DFT results

cubic ordered Na0.5Li0.5F [No. 227] was studied in r2SCAN, quasi-harmonic to first order, where its mean linear thermal expansion at 300 K by r2SCAN equals 40.2 10⁻⁶/K, its mean Grüneisen parameter at 300 K by r2SCAN equals 1.99 and its thermal pressure coefficient at 300 K by r2SCAN equals 7.01 MPa/K.
Within r2SCAN, quasi-harmonic to first order, D022 niobium trialuminide is found to have a mean linear thermal expansion at 300 K by r2SCAN of 8.5 10⁻⁶/K, a mean linear thermal expansion from 300 to 1000 K by r2SCAN of 9.4 10⁻⁶/K, a mean Grüneisen parameter at 300 K by r2SCAN of 1.49 and a thermal pressure coefficient at 300 K by r2SCAN of 3.41 MPa/K.
orthorhombic HfP2 (hafnium diphosphide) [No. 62] was studied in r2SCAN+rVV10, quasi-harmonic to first order, where its mean linear thermal expansion at 300 K by r2SCAN equals 7.8 10⁻⁶/K, its mean linear thermal expansion from 300 to 1000 K by r2SCAN equals 8.4 10⁻⁶/K, its mean Grüneisen parameter at 300 K by r2SCAN equals 1.42 and its thermal pressure coefficient at 300 K by r2SCAN equals 3.22 MPa/K.
gamma-cesium lead chloride was studied in r2SCAN+rVV10, quasi-harmonic to first order, where its mean linear thermal expansion at 300 K by r2SCAN equals 28.3 10⁻⁶/K, its mean Grüneisen parameter at 300 K by r2SCAN equals 1.64 and its thermal pressure coefficient at 300 K by r2SCAN equals 1.92 MPa/K. As measured, it has a linear thermal expansion coefficient of 42 10⁻⁶/K (295 K). As measured, CsPbCl3 (cubic perovskite, Pm-3m) has a Grüneisen parameter of 1.526 (single crystal, 323 K, isotropic Hill average from single-crystal elastic constants, ultrasonic pulse).
Dy4Ir7Sn6 [Im-3m] was studied in r2SCAN, quasi-harmonic to first order, where its mean linear thermal expansion at 300 K by r2SCAN equals 8.9 10⁻⁶/K, its mean linear thermal expansion from 300 to 1000 K by r2SCAN equals 9.1 10⁻⁶/K, its mean Grüneisen parameter at 300 K by r2SCAN equals 1.95 and its thermal pressure coefficient at 300 K by r2SCAN equals 4.03 MPa/K.
Within r2SCAN+rVV10, quasi-harmonic to first order, rhombohedral KBe2(BO3)F2 (KBBF) [No. 155] is found to have a mean linear thermal expansion at 300 K by r2SCAN of 27.6 10⁻⁶/K, a mean Grüneisen parameter at 300 K by r2SCAN of 0.92, a thermal pressure coefficient at 300 K by r2SCAN of 2.08 MPa/K, a thermal expansion along a at 300 K by r2SCAN of -3.1 10⁻⁶/K, a thermal expansion along b at 300 K by r2SCAN of -3.1 10⁻⁶/K and a thermal expansion along c at 300 K by r2SCAN of 88.9 10⁻⁶/K.
monoclinic BaS2 (barium disulfide) [No. 15] was studied in r2SCAN+rVV10, quasi-harmonic to first order, where its mean linear thermal expansion at 300 K by r2SCAN equals 13.1 10⁻⁶/K, its mean linear thermal expansion from 300 to 1000 K by r2SCAN equals 13.6 10⁻⁶/K and its mean Grüneisen parameter at 300 K by r2SCAN equals 1.17.
monoclinic BiB3O6 (bismuth triborate) [No. 5] was studied in r2SCAN+rVV10, quasi-harmonic to first order, where its mean linear thermal expansion at 300 K by r2SCAN equals 13.1 10⁻⁶/K, its mean linear thermal expansion from 300 to 1000 K by r2SCAN equals 14.3 10⁻⁶/K, its mean Grüneisen parameter at 300 K by r2SCAN equals 0.53 and its thermal pressure coefficient at 300 K by r2SCAN equals 1.15 MPa/K. In the lab, it shows a linear thermal expansion coefficient of 50.4 10⁻⁶/K (along b, 298.15 to 572.65 K, principal coefficient α2).